Simulation summary

LaCu2Sn2 (No. 129) by r²SCAN -> formation energy from the elements -0.50 eV/atom
ScHfAu2 (Fm-3m) by revTPSS -> formation energy from the elements -0.58 eV/atom
CeZr7O16 (No. 111) by r²SCAN -> formation energy from the elements -3.66 eV/atom
Li2Mg4InGa3Al2Te10 (No. 3) by r2SCAN+rVV10 -> formation energy from the elements -0.72 eV/atom
CdZnSi2As4 (No. 82) by r²SCAN -> formation energy from the elements -0.23 eV/atom
NaCl-type LuBi by r2SCAN+rVV10 -> formation energy from the elements -0.93 eV/atom
La5Ru4As4O6 (I4/mmm) by r²SCAN -> formation energy from the elements -2.30 eV/atom
ordered In0.2Al0.8As (No. 20) by r2SCAN+rVV10 -> formation energy from the elements -0.55 eV/atom
Ag2BeGeSe4 (No. 82) by r²SCAN -> formation energy from the elements -0.41 eV/atom
Fe4Co4GaAl4Si3 (No. 215) by r²SCAN -> formation energy from the elements -0.36 eV/atom
α-GaO(OH) (Pnma), no spin by r2SCAN+U -> formation energy from the elements -1.80 eV/atom [observed: GaO(OH) (Pnma): formation enthalpy -705.1 kJ/mol (powder, from solubility measurements and heat-capacity entropy)]
C54 TiGe2 (No. 70) by GGA-PBEsol -> formation energy from the elements -0.52 eV/atom
BiAuTe3 (No. 160) by r2SCAN+D4 -> formation energy from the elements -0.07 eV/atom
W3Si2O13 (P1) by r2SCAN+U -> formation energy from the elements -2.47 eV/atom
orthorhombic perovskite LaInO3 by r²SCAN -> formation energy from the elements -2.80 eV/atom
Co3Ni (Pm-3m) by r²SCAN -> formation energy from the elements -0.01 eV/atom
Bi4As3Se (No. 6) by r2SCAN+rVV10 -> formation energy from the elements -0.07 eV/atom
CaBiMgSbO6 (No. 4) by HSE -> formation energy from the elements -2.01 eV/atom
CeVO3 (No. 11) by r2SCAN+U -> formation energy from the elements -3.22 eV/atom
WO3 (No. 176) by HSE -> formation energy from the elements -2.00 eV/atom [observed: WO3 (yellow, P21/c): formation enthalpy -840 kJ/mol (298 K)]
TiNi11Be8 (No. 123) by r²SCAN -> formation energy from the elements -0.46 eV/atom
TlYS2 (R-3m) by r2SCAN+rVV10 -> formation energy from the elements -1.74 eV/atom
NbS3-I by HSE06+D3 -> formation energy from the elements -0.95 eV/atom
half-Heusler NbIrSn by r²SCAN -> formation energy from the elements -0.65 eV/atom
NaH (No. 216) by r²SCAN -> formation energy from the elements -0.22 eV/atom [observed: NaH (Fm-3m): formation enthalpy -56.3 kJ/mol, or -0.292 eV per atom (at 298 K, from a table of selected values)]
Ge5As4P25 (No. 1) by r2SCAN+rVV10 -> formation energy from the elements 0.05 eV/atom
Na3TaNb2O6 (P-6m2) by r²SCAN -> formation energy from the elements -2.44 eV/atom
RuOs3Al12 (No. 38) by HSE -> formation energy from the elements -0.57 eV/atom
Au7InGa3Rh3O14 (No. 147) by r²SCAN -> formation energy from the elements -1.01 eV/atom
Na3Cu7O5 (No. 190) by r2SCAN+U -> formation energy from the elements -0.85 eV/atom
PoTe5 (Cmcm) by rev-vdW-DF2 -> formation energy from the elements 0.02 eV/atom
CdTiMoO6 (No. 143) by r2SCANh -> formation energy from the elements -2.34 eV/atom